Calculated properties

Task: estimate the LAK result for Nb3VO10 [P1].
Answer: calculated VBM–CBM gap 2.44 eV

Task: estimate the HSE06 hybrid DFT result for the (11-20) surface plane of hexagonal ordered W0.5Mo0.5Ge [P-6m2] (slab thickness = 6.3 Å).
Answer: calculated VBM–CBM gap 0.00 eV

Q: What does HSE06 hybrid DFT give for the (100) surface plane of orthorhombic CdVO3 [Pnma] (slab thickness = 14.3 Å)?
A: The calculated VBM–CBM gap is 2.49 eV.

Task: estimate the DFT (PBEsol) result for orthorhombic LiZn7Ag6 [Amm2] (remark: doubtful: it relaxed to a cell whose proportions differ from the given one's by over 8%).
Answer: calculated VBM–CBM gap 0.00 eV

Task: estimate the HSE06 hybrid DFT result for ScIr2As2 [Fmmm].
Answer: calculated VBM–CBM gap 0.00 eV

Task: estimate the HSE12s result for the (001) surface plane of tetragonal SrPd4Si2 [P42/mnm] (slab thickness = 3.8 Å).
Answer: calculated VBM–CBM gap 0.00 eV

Task: estimate the DD-RSH-CAM result for orthorhombic ordered BaSe0.25S0.25Te0.5 [Pmm2].
Answer: calculated VBM–CBM gap 2.79 eV

Q: What does r2SCAN meta-GGA give for trigonal Rb5KAsBi [P3m1]?
A: The calculated VBM–CBM gap is 0.15 eV.

Task: estimate the HSE06 hybrid DFT result for the (100) surface plane of orthorhombic Y3Pt [Pnma] (slab thickness = 7.0 Å).
Answer: calculated VBM–CBM gap 0.00 eV

Task: estimate the DFT (PBEsol) result for the (100) surface plane of monoclinic ordered CdS0.4Se0.6 [C2] (slab thickness = 14.2 Å).
Answer: calculated VBM–CBM gap 0.77 eV

Q: What does DFT-LDA give for a (100)-oriented slab of Sr2RhCuO6 (thickness of about 10 Å, with substitution of the outermost O by C)?
A: The calculated VBM–CBM gap is 0.00 eV.

Q: What does HSE06 hybrid DFT give for the (001) surface plane of tetragonal ordered Si0.5Ge0.5 [P4122] (film thickness: 6.9 Å, termination: H)?
A: The calculated VBM–CBM gap is 2.55 eV.
As measured, Si0.5Ge0.5 (alloy, amorphous) has an optical gap of 1.43 eV (film, hydrogenated a-Si,Ge:H, about 50 at.% Ge, magnetron sputtered, Tauc plot).

Q: What does DFT (PBEsol) give for the (11-20) surface plane of hexagonal ordered Ta2Ga0.5Al0.5C [P-6m2] (slab thickness = 7.7 Å)?
A: The calculated VBM–CBM gap is 0.00 eV.

Q: What does HSE06 hybrid DFT give for the (110) surface plane of cubic NbCr [Pm-3m] (slab thickness = 6.5 Å)?
A: The calculated VBM–CBM gap is 0.00 eV.

Task: estimate the HISS result for the (100) surface plane of tetragonal CrRh8 [I4/mmm] (slab thickness = 8.0 Å).
Answer: calculated VBM–CBM gap 0.00 eV

Q: What does DFT (PBEsol) give for rhombohedral InBiO2 [R-3m]?
A: The calculated VBM–CBM gap is 0.00 eV.

Task: estimate the MS-B86bl result for K2NiF4-type distrontium titanate.
Answer: calculated VBM–CBM gap 2.40 eV
Experiment gives it a band gap of 3.25 eV (powder, photoelectrochemical photocurrent spectrum).

Task: estimate the HSE06 hybrid DFT result for trigonal SrYZn2Ga2 [P-3m1].
Answer: calculated VBM–CBM gap 0.00 eV

Task: estimate the mBEEF result for rhombohedral LiLa2TaO6 [R-3].
Answer: calculated VBM–CBM gap 4.35 eV

Q: What does r²SCAN+SOC give for the (110) surface plane of tetragonal Ta2Mo [I4/mmm] (slab thickness = 9.1 Å)?
A: The calculated VBM–CBM gap is 0.00 eV.

Q: What does HSE06 hybrid DFT give for the (100) surface plane of tetragonal Ir3Pt [I4/mmm] (slab thickness = 7.7 Å)?
A: The calculated VBM–CBM gap is 0.00 eV.

Q: What does HSEsol give for the (010) surface plane of orthorhombic TiSn2 [Fddd] (slab thickness = 4.8 Å)?
A: The calculated VBM–CBM gap is 0.00 eV.

Q: What does HSE06 hybrid DFT give for the (100) surface plane of tetragonal SrRhCoSi2 [I-4m2] (slab thickness = 8.0 Å)?
A: The calculated VBM–CBM gap is 0.00 eV.

Q: What does r2SCAN meta-GGA give for the (110) surface plane of tetragonal Nb5W3 [P4/mmm] (slab thickness = 4.5 Å)?
A: The calculated VBM–CBM gap is 0.00 eV.